Simulation summary

crystal & symmetry & experiment & theory & result \\
\hline
La$_2$I$_3$Cl$_3$ & P$\bar{6}$, no. 174 & - & HSE06+D3 & calculated least direct gap 3.79 eV; density 5.21 g/cm³; energy above competing phases 22 meV/atom \\
yavapaiite-type BaHf(PO$_4$)$_2$ & - & - & hybrid DFT (HSE06) & calculated least direct gap 6.91 eV \\
Hg$_2$Mo$_2$O$_7$ & P$\bar{1}$, no. 2 & - & hybrid DFT (HSE06) & calculated least direct gap 2.67 eV \\
Cs$_2$SbCl$_6$ & I4$_1$/amd, no. 141 & - & hybrid DFT (HSE06) & calculated least direct gap 0.95 eV; density 3.18 g/cm³; energy above competing phases -8 meV/atom \\
Ag$_3$CuBr$_4$ & P$\bar{4}$3m, no. 215 & - & hybrid DFT (HSE06) & calculated least direct gap 2.11 eV \\
CaGa$_2$F$_6$ & R$\bar{3}$, no. 148 & - & DFT (r2SCAN) & calculated least direct gap 5.78 eV \\
NaBiTi$_2$O$_6$ & Pc, no. 7 & Bi0.5Na0.5TiO3 (rhombohedral perovskite, R3c): band gap = 3.3 eV & hybrid DFT (HSE06) & calculated least direct gap 3.84 eV; calculated band gap with spin-orbit coupling 3.69 eV \\
LiScF4 & I41/a & - & hybrid DFT (HSE06) & calculated least direct gap 8.88 eV \\
LiInSeS & Pmm2 & - & hybrid DFT (HSE06) & calculated least direct gap 2.29 eV; density 3.97 g/cm³; energy above competing phases 11 meV/atom \\
Ba$_3$AgCuO$_5$ & C2/c, no. 15 & - & hybrid DFT (HSE06) & calculated least direct gap 1.61 eV \\
Sr(IO3)2 & P-3 & - & hybrid DFT (HSE06) & calculated least direct gap 5.69 eV \\
chalcopyrite MgSnP$_2$ & - & - & hybrid DFT (HSE06) & calculated least direct gap 2.10 eV \\